{"compound": "cinnabar-type cadmium(II) telluride", "method": "r2SCAN meta-GGA", "atomic volume [Å³/atom]": 31.4, "observed": "CdTe (F-43m): volume 34.01 Å³/atom (diffraction)"}
{"compound": "SnSi5C2Ge4", "space_group": "No. 8", "system": "+0.8% uniaxial strain parallel to [100]", "method": "DFT-LDA", "atomic volume [Å³/atom]": 17.5}
{"compound": "wurtzite cadmium(II) selenide", "method": "r2SCAN meta-GGA", "atomic volume [Å³/atom]": 29.0, "observed": "volume 28.05 Å³/atom (diffraction)"}
{"compound": "Ti2SnBa3O9", "space_group": "No. 123", "system": "pressurized to 4 GPa", "method": "rigid-ion Morse (force field)", "atomic volume [Å³/atom]": 12.9}
{"compound": "rutile VO2", "space_group": "P42/mnm", "system": "spins alternating (001) planes", "method": "DFT (PBE)", "remark": "doubtful: the cell isn't fully relaxed", "atomic volume [Å³/atom]": 9.8, "observed": "VO2 (P42/mnm): volume 9.77 Å³/atom (diffraction)"}
{"compound": "Au2In6Sn", "space_group": "P-3m1", "system": "P-3m1 order with 17% unlike pairs", "method": "PET-MAD-S 1.6 (machine-learned potential)", "atomic volume [Å³/atom]": 25.7}
{"compound": "breithauptite (NiSb)", "space_group": "P63/mmc", "system": "-2% uniaxial strain along [0001]", "method": "LAK", "atomic volume [Å³/atom]": 17.9, "observed": "unstrained NiSb (P63/mmc): volume 17.22 Å³/atom (diffraction)"}
{"compound": "TiCrN2", "space_group": "P4/mmm", "method": "optB86b-vdW", "atomic volume [Å³/atom]": 9.1}
{"compound": "Ca2TiSnO6", "space_group": "Fm-3m", "method": "DFT (PBEsol)", "atomic volume [Å³/atom]": 12.2}
{"compound": "YScO3", "space_group": "P3m1", "method": "SevenNet-l3i5 (machine-learned potential)", "atomic volume [Å³/atom]": 12.7}
{"compound": "Fe2PtPd", "space_group": "P4/mmm", "method": "SevenNet-0 (machine-learned potential)", "atomic volume [Å³/atom]": 13.9}
{"compound": "tricopper silicide", "space_group": "No. 225", "method": "DFT (PBEsol)", "atomic volume [Å³/atom]": 11.6}